Calculated properties

crystal, symmetry, system, method, result, expt.
LaNiO2, P4/mmm, -, GGA-PBEsol, lattice constant a 3.882 Å; lattice constant c 3.357 Å; density 7.538 g/cm³; mean distance to the nearest neighbour 2.097 Å, "a = 3.958, c = 3.363 Å (infinite-layer tetragonal, 300 K, powder XRD)"
In3B2SbAs4, Imm2, -1.2% uniaxial strain along [100], r2SCAN meta-GGA, lattice constant a 3.843 Å; lattice constant b 3.990 Å; lattice constant c 29.96 Å; density 5.694 g/cm³; mean distance to the nearest neighbour 2.381 Å; shortest distance from In to its first shell of neighbours 2.569 Å, -
HfPtSSe3, Cm, -, HSE06+D3, lattice constant a 12.39 Å; lattice constant b 3.671 Å; lattice constant c 6.072 Å; density 7.850 g/cm³; mean distance to the nearest neighbour 2.493 Å; β of the conventional cell 100.1 °, -
Ga2ZnCuRh4, "P4/mmm, No. 123", -, r2SCAN meta-GGA, lattice constant a 4.219 Å; lattice constant c 5.958 Å; density 10.65 g/cm³; mean distance to the nearest neighbour 2.581 Å, -
AlLa2Si, "Amm2, No. 38", -, r2SCAN meta-GGA, lattice constant a 6.954 Å; lattice constant b 4.650 Å; lattice constant c 13.59 Å; density 5.033 g/cm³; mean distance to the nearest neighbour 2.891 Å; shortest distance from Al to its first shell of neighbours 2.629 Å, -
CdN3, "P21/c, No. 14", at p = 4 GPa, HSE06+D3, lattice constant a 3.337 Å; lattice constant b 11.52 Å; lattice constant c 6.098 Å; density 4.651 g/cm³; mean distance to the nearest neighbour 1.448 Å; shortest distance from Cd to its first shell of neighbours 2.306 Å, -
ZnCoSe2, P-4m2, -, rVV10, lattice constant a 4.030 Å; lattice constant c 5.389 Å; density 5.356 g/cm³; mean distance to the nearest neighbour 2.499 Å, -
In3AgNiRh, "Amm2, No. 38", +2% equibiaxial strain in (001), r2SCAN meta-GGA, lattice constant a 3.259 Å; lattice constant b 4.704 Å; lattice constant c 13.65 Å; density 9.742 g/cm³; mean distance to the nearest neighbour 2.746 Å; shortest distance from Ni to its first shell of neighbours 2.666 Å, -
PtAgB, "P-3m1, No. 164", -3% strain applied along the [11-20] axis, r2SCAN meta-GGA, lattice constant a 2.989 Å; lattice constant c 21.20 Å; density 13.02 g/cm³; mean distance to the nearest neighbour 2.239 Å; shortest distance from Pt to its first shell of neighbours 2.179 Å; longest distance from Pt to its first shell of neighbours 2.197 Å, -
Sc2Si4O11, "P-1, No. 2", at p = 3 GPa, r²SCAN+D3(BJ), lattice constant a 5.232 Å; lattice constant b 5.252 Å; lattice constant c 9.557 Å; density 2.710 g/cm³; mean distance to the nearest neighbour 1.657 Å; shortest distance from O to its first shell of neighbours 1.614 Å, -
Bi2Sb2Se3Te3, R-3m, R-3m order with 0% unlike pairs, r²SCAN+D3(BJ), lattice constant a 4.213 Å; lattice constant c 60.16 Å; density 6.902 g/cm³; mean distance to the nearest neighbour 2.963 Å, -
thortveitite-type zinc pyrovanadate, -, -, HSE06 hybrid DFT, lattice constant a 6.914 Å; lattice constant b 8.414 Å; lattice constant c 4.998 Å; density 4.141 g/cm³; mean distance to the nearest neighbour 1.749 Å; β of the conventional cell 108.1 °, -
Ti3HfSe8, "C2/m, No. 12", at p = 2 GPa, r2SCAN meta-GGA, lattice constant a 11.41 Å; lattice constant b 7.198 Å; lattice constant c 6.436 Å; density 5.994 g/cm³; mean distance to the nearest neighbour 2.513 Å; shortest distance from Se to its first shell of neighbours 2.502 Å, -
Zn2Be2TeS3, "Cm, No. 8", -, HSE06 hybrid DFT, lattice constant a 12.64 Å; lattice constant b 3.771 Å; lattice constant c 6.515 Å; density 4.049 g/cm³; mean distance to the nearest neighbour 2.249 Å; β of the conventional cell 100.1 °, -
Zn3Cd2S2Te3, "R3m, No. 160", -1% equibiaxial strain in (0001), HSE06 hybrid DFT, lattice constant a 4.220 Å; lattice constant c 52.85 Å; density 5.304 g/cm³; mean distance to the nearest neighbour 2.551 Å; shortest distance from Te to its first shell of neighbours 2.620 Å; longest distance from Te to its first shell of neighbours 2.800 Å, -
Ta4SrO11, "P6322, No. 182", -1% strain applied along the [1-100] axis, r2SCAN meta-GGA, lattice constant a 6.243 Å; lattice constant c 12.38 Å; density 7.774 g/cm³; mean distance to the nearest neighbour 2.011 Å; shortest distance from Sr to its first shell of neighbours 2.525 Å; longest distance from Sr to its first shell of neighbours 2.672 Å, "unstrained Ta4SrO11 (P6322): a = 6.254, c = 12.332 Å (295 K, diffraction)"
LiO2 (lithium superoxide), "Pnnm, No. 58", -, r2SCAN meta-GGA, lattice constant a 4.073 Å; lattice constant b 4.833 Å; lattice constant c 2.572 Å; density 2.554 g/cm³; mean distance to the nearest neighbour 1.558 Å; shortest distance from Li to another atom 2.034 Å, "a = 3.992, b = 4.877, c = 2.961 Å (diffraction, on the paper's own axes)"
Nb4TiC3, P63/mmc, at 4 GPa, r2SCAN meta-GGA, lattice constant a 3.114 Å; lattice constant c 24.89 Å; density 7.238 g/cm³; mean distance to the nearest neighbour 2.290 Å; shortest distance from Nb to its first shell of neighbours 2.162 Å; longest distance from Nb to its first shell of neighbours 2.233 Å, -
HgCd7S7Se, "R3m, No. 160", -1% strain applied along the [0001] axis, r2SCAN meta-GGA, lattice constant a 4.199 Å; lattice constant c 81.27 Å; density 5.181 g/cm³; mean distance to the nearest neighbour 2.552 Å; shortest distance from Se to its first shell of neighbours 2.636 Å; longest distance from Se to its first shell of neighbours 2.649 Å, -
Ag2CoY8, "C2/m, No. 12", +1.5% strain applied along the [001] axis, r2SCAN meta-GGA, lattice constant a 17.36 Å; lattice constant b 5.233 Å; lattice constant c 6.880 Å; density 5.521 g/cm³; mean distance to the nearest neighbour 2.871 Å; shortest distance from Ag to its first shell of neighbours 2.882 Å, -
Ti2Ag3, I4/mmm, -, r2SCAN meta-GGA, lattice constant a 3.401 Å; lattice constant c 14.87 Å; density 8.096 g/cm³; mean distance to the nearest neighbour 2.826 Å; shortest distance from Ag to another atom 2.825 Å, -
Pt5IrMo2, "Amm2, No. 38", +1% equibiaxial strain in (001), r2SCAN meta-GGA, lattice constant a 4.632 Å; lattice constant b 5.555 Å; lattice constant c 9.533 Å; density 18.41 g/cm³; mean distance to the nearest neighbour 2.708 Å; shortest distance from Mo to its first shell of neighbours 2.749 Å, -
Cu5Au, "Pmmn, No. 59", +1.5% strain applied along the [001] axis, r2SCAN meta-GGA, lattice constant a 3.595 Å; lattice constant b 7.882 Å; lattice constant c 5.343 Å; density 11.29 g/cm³; mean distance to the nearest neighbour 2.548 Å; shortest distance from Au to its first shell of neighbours 2.629 Å, -
Co2Ni3Al3, Amm2, at 5 GPa, GGA-PBEsol, lattice constant a 3.702 Å; lattice constant b 7.325 Å; lattice constant c 6.459 Å; density 7.108 g/cm³; mean distance to the nearest neighbour 2.397 Å; shortest distance from Ni to its first shell of neighbours 2.360 Å, -